Calculated properties

Measurements on C5H7CdCl2N3O3 (P-1) find a volume of 11.65 Å³/atom (150 K, diffraction). r2SCAN+rVV10 gives C5H7CdCl2N3O3 [P-1] a volume per atom of 11.2 Å3/atom.
r²SCAN predicts that AsCGeSc4 [I4mm, tetragonal] has a volume per atom of 18.8 Å3/atom.
r2SCAN+rVV10 predicts that YBiS [P4/nmm] has a volume per atom of 28.7 Å3/atom.
r2SCAN+rVV10 gives LiNa4Pa3Te8 [R-3m, rhombohedral] a volume per atom of 31.3 Å3/atom.